Computed values

MgZnO2 [P-4m2], +1.5% biaxial strain in the (001) plane; PBE+U+D3(BJ); mean electronic dielectric constant ε<sub>∞</sub>: 3.730
Cu<sub>2</sub>O [Pn-3m], -2% uniaxial strain along [110]; PBEsol; hole effective mass (harmonic mean over directions): 0.341 m₀; strain energy per atom: 0.182 meV per atom; uniaxial stress σ (positive in tension): -0.166 GPa; vs lab value: unstrained Cu2O (cuprite, Pn-3m): hole mass 0.58 m_e